A (11-20)-oriented surface of MgHg2S3 [P3m1] (slab thickness = 6.2 Å) was studied in PBEsol+D3(BJ) (remark: doubtful: it includes the strain energy of another functional's geometry), where its surface energy γ equals 0.67 J m-2.
Within DFT-PBE, the (100) surface of VRuN [I-4m2] (8.1 Å film) is found to have a ⟨d_NN⟩ of 2.004 Å, a slab thickness between the outermost nuclei of 6.348 Å and a minimum interatomic distance of 1.896 Å.
Experimentally, BaSrTi2O6 (alloy, Pm-3m) has a band gap of 3.46 eV (film, optical absorption edge). Within DFT-PBEsol, a neutral vacancy on the titanium sublattice (site 1 of 2) in BaSrTi2O6 (BST50) [P4mm] (simulation box of 30 atoms) is found to have a computed widest band gap in the vicinity of the Fermi level of 1.701 eV and a computed E_gap (HOMO-LUMO) of 0.000 eV.
Within DFT-PBEsol, a (101)-oriented surface of tetragonal Ba-122 [I4/mmm] (slab thickness = 11.2 Å) (remark: doubtful) is found to have a ⟨d_NN⟩ of 2.470 Å, a slab thickness between the outermost nuclei of 10.10 Å and a minimum interatomic distance of 2.232 Å.